DFT results

compound & space group & case & functional & remark & result & measured \\
\hline
zincblende InP & - & (110) slab, 6.3 Å thin film & r²SCAN & - & EA 4.49 eV & electron affinity = 4.38 eV (single crystal, (110) face, photoelectric threshold minus gap) \\
α-quartz SiO2 & P3121 & (0001) surface, 9.1 Å film & PW91 & doubtful: it includes the strain energy of another functional's geometry & surface energy γ 2.30 J/m2 & SiO2 (quartz, P3121): mean surface energy = 0.78 J/m² (powder) \\
KO$_6$SnTiZr & Cm & - & PBEsol & doubtful: the average over energy may be far from the value at the Fermi level itself, and can even change the other way & average DOS within approximately ±0.4 eV of the Fermi level 0.247 states/eV per atom & - \\
tetragonal scheelite BiO$_4$V & - & (001) slab, 8.7 Å thin film & r²SCAN & - & EA 5.24 eV & - \\
NbMoAl$_{10}$ intermetallic & P312 & neutral vacancy on the Al sublattice (site 5 of 5), 36-atom supercell, elemental reference states & WC & doubtful: it includes the strain energy of another functional's geometry & formation energy E$_f$ 2.31 eV & - \\
wolframite-type O$_4$ScTa & - & (001) slab, 7.7 Å thin film & RPBE & - & E$_{vac}$ − E$_{VBM}$ 6.18 eV & - \\
InAlN2 & P3m1 & (11-20) surface, 6.6 Å film & HSE06@PBE & - & calculated E$_{gap}$ 2.17 eV & Al0.5In0.5N (alloy, wurtzite, P63mc): optical gap = 2.56 eV (film, sputtered on sapphire, degenerate n-type 10^20-10^21 cm-3, Burstein-Moss shifted) \\
MgSn$_3$O$_4$ (magnesium tin oxide) & Pmm2 & - & SevenNet-l3i5+D3(BJ) (machine-learned potential) & - & E$_f$ -1.58 eV per atom & - \\
Ti$_4$Mo$_2$AlSn intermetallic & R$\bar{3}$m & neutral Sn on the Mo site, supercell of 32 atoms & PBE & - & mean outward relaxation of the nearest neighbours around the defect 0.063 angstrom; largest displacement magnitude among host-lattice atoms 0.113 angstrom & - \\
YNi$_2$Si$_2$ (yttrium nickel silicide) & I4/mmm & (100) slab, 3.9 Å thin film & MACE-MPA-0 (machine-learned potential) & - & surface energy γ 1.62 J/m2 & - \\
orthorhombic perovskite CaHfO$_3$ & - & - & LDA & - & E$_f$ -3.83 eV per atom & formation enthalpy = -433 kcal/mol (298 K) \\
monoclinic Cu2GeS3 & Cc & (010) surface, 11.2 Å film & PBEsol & - & EA 4.62 eV & - \\
As$_5$Ga$_6$Sb & R3 & Si substitutional on As (site 3 of 3), doped with 10% silicon & r²SCAN & - & calculated width of the largest electronic gap close to E$_F$ 0.347 eV; calculated energy gap between occupied and unoccupied states 0.000 eV & - \\
AsGa$_3$Sb$_2$ & P3m1 & Sn substitutional on Sb (site 1 of 2), +3% equibiaxial strain in (0001) ∥ cubic {111}, replacing 1 in every 8 & PBE+D3(BJ) & doubtful: it includes the strain energy of another functional's geometry & ΔE$_{sub}$ 0.64 eV & - \\
TiNbN$_2$ (titanium niobium nitride) & P3m1 & (11$\bar{2}$0) slab, 8.0 Å thin film & SevenNet-l3i5 (machine-learned potential) & - & surface energy γ 1.19 J/m2 & - \\
ordered Mg$_{0.75}$Zn$_{0.25}$F$_2$ & Pmmm & Al substitutional on Mg (site 3 of 3), 1 in every 9 substituted & PBE & - & lattice parameter a 3.114 angstrom; b-axis lattice constant 6.774 angstrom; c 6.684 angstrom; average distance from the dopant site to its 6 nearest neighbors 1.869 angstrom; volume change per atom 1.491 % & - \\
CsRbTeBr6 & F-43m & - & PBE & - & isotropic aggregate V$_P$ 1.907 km/s; polycrystalline shear wave velocity 1.061 km/s; Debye temperature Θ$_D$ from the average sound velocity 103.6 K & - \\
Hf2ZrCN2 & I4mm & (110) surface, 6.8 Å film & r²SCAN & - & surface energy γ 1.70 J/m2 & - \\
MoS$_2$Se$_2$Sn & Pm & - & r2SCAN+rVV10 & doubtful: it includes the strain energy of another functional's geometry & E$_f$ -0.52 eV per atom & - \\
Ta$_2$NbN$_3$ (tantalum niobium nitride) & - & film with its surfaces parallel to the (10$\bar{1}$0) planes, around 9 Å in thickness, indices relative to the ordered structure's axes, outermost N exchanged for P & PBEsol & - & average nearest-neighbor distance 2.154 angstrom; height difference Δz between the highest and lowest atoms 9.561 angstrom; minimum distance d$_{min}$ from a substitution site to any atom in the rest of the slab 2.526 angstrom & - \\
CdCr2Se4 & I41/amd & Fe substituting for Cd, 1 in 4 & r²SCAN & - & calculated width of the largest electronic gap close to E$_F$ 0.483 eV; calculated energy gap between occupied and unoccupied states 0.483 eV & undoped CdCr2Se4 (spinel, Fd-3m): optical gap = 1.35 eV (190 K, optical absorption edge) \\
beta-GaSe & - & - & PBE+D3(BJ) & - & calculated min. direct gap 0.846 eV & smallest direct gap = 1.97 eV (powder, diffuse reflectance) \\
S$_3$SeSnTi & P3m1 & Br substitutional on Se, 1 in every 4 substituted & PBE+D3(BJ) & - & ΔE$_{sub}$ -0.67 eV & - \\
Mg$_5$ZnO$_6$ (magnesium zinc oxide) & Cmmm & neutral vacancy on the Mg sublattice (site 1 of 3), supercell of 24 atoms & PBEsol & - & mean outward relaxation of the nearest neighbours around the defect 0.124 angstrom; largest displacement magnitude among host-lattice atoms 0.229 angstrom & - \\
Ba$_2$ZrSnO$_6$ (barium zirconium tin oxide) & Fm$\bar{3}$m & neutral vacancy on the Zr sublattice, supercell of 40 atoms & PBE & doubtful: the moment doesn't fit the electron count, so bands are partly filled on this k-mesh & total spin magnetic moment of the cell 3.334 μ_B; maximum local spin moment 0.291 μ_B & - \\
chalcopyrite As$_2$GeMg & - & (110) slab, 10.6 Å thin film & LDA & - & EA 4.41 eV & - \\
ω-Ti & - & (10$\bar{1}$0) slab, 14.5 Å thin film & PBE & - & average nearest-neighbor distance 2.659 angstrom; slab thickness d between the centres of the outermost atoms 12.90 angstrom; shortest interatomic distance 2.580 angstrom & - \\
LiNbO$_3$ (lithium niobium oxide) & C2/m & - & PBE & - & average distance from Nb to its 6 nearest neighbors 2.003 angstrom & - \\
CHf$_2$NZr & R3m & B substitutional on C, doped with 25% boron & WC & - & average DOS within approximately ±0.4 eV of the Fermi level 0.529 states/eV per atom & - \\
Pd$_5$Ni intermetallic & P$\bar{3}$m1 & Au substitutional on Pd (site 1 of 3), 1 in every 20 substituted & PBE & - & average DOS within approximately ±0.4 eV of the Fermi level 1.442 states/eV per atom; spin polarisation in the vicinity of the Fermi level -37.42 %; maximum local spin moment 0.964 μ_B & - \\
B1 OSr & - & (001) slab, 10.4 Å thin film & HSE06 & - & EA 1.15 eV & OSr (Fm-3m): electron affinity = 1 eV \\
Li8PbO6 & R-3 & - & PBEsol & - & calculated width of the largest electronic gap close to E$_F$ 2.545 eV; calculated energy gap between occupied and unoccupied states 2.545 eV & - \\